Nb2Se3 (P21/m): calculated and measured properties

Density
- calculated, GGA-PBE: 6.817 g/cm³
- calculated, GGA-PBEsol: 7.19 g/cm³
- calculated, r2SCAN+rVV10: 6.93 g/cm³
- calculated, r²SCAN: 6.8 g/cm³
- measured: 7.012 g/cm³ (Mo2S3 type, X-ray density, X-ray diffraction)

Band gap
- calculated, r2SCAN+D3(BJ): 0.00 eV
- calculated, GFN1-xTB (tight binding): 0.00 eV
- calculated, GGA-PBE: 0.00 eV
- calculated, r²SCAN: 0.00 eV
- calculated, TASK: 0.00 eV
- calculated, MS-PBEl: 0.00 eV
- calculated, DFT-LDA: 0.00 eV
- calculated, r2SCAN+D3(BJ)-ATM: 0.00 eV
- calculated, HSE: 0.00 eV
- calculated, HISS: 0.00 eV
- calculated, SCAN: 0.00 eV
- calculated, GGA-PBEsol: 0.00 eV
- calculated, TM: 0.00 eV
- calculated, LAK: 0.00 eV
- measured: 0 eV (a metal, no gap)

Volume
- calculated, HSE: 20.14 Å³/atom
- calculated, r²SCAN: 20.65 Å³/atom
- calculated, GGA-PBEsol: 19.51 Å³/atom
- calculated, PET-OMAD-S (machine-learned potential): 19.64 Å³/atom
- calculated, PET-MAD-S 1.6 (machine-learned potential): 20.88 Å³/atom
- calculated, r2SCAN+D3(BJ)-ATM: 20.26 Å³/atom
- calculated, MACE-MPA-0 (machine-learned potential): 21.09 Å³/atom
- calculated, r2SCAN+rVV10: 20.26 Å³/atom
- calculated, GGA-PBE: 20.55 Å³/atom
- calculated, DFT-LDA: 19.03 Å³/atom
- calculated, PET-OMat-S (machine-learned potential): 20.85 Å³/atom
- calculated, HISS: 20.08 Å³/atom
- calculated, GFN1-xTB (tight binding): 18.17 Å³/atom
- calculated, SevenNet-0 (machine-learned potential): 20.93 Å³/atom
- measured: 20.02 Å³/atom (diffraction)

Debye temperature
- calculated, r²SCAN: 307 K
- calculated, PET-OMAD-S (machine-learned potential): 289.2 K
- calculated, GGA-PBEsol: 331.4 K
- measured: 223 K (monoclinic, Mo2S3 type, single crystal, calorimetric, relaxation calorimetry)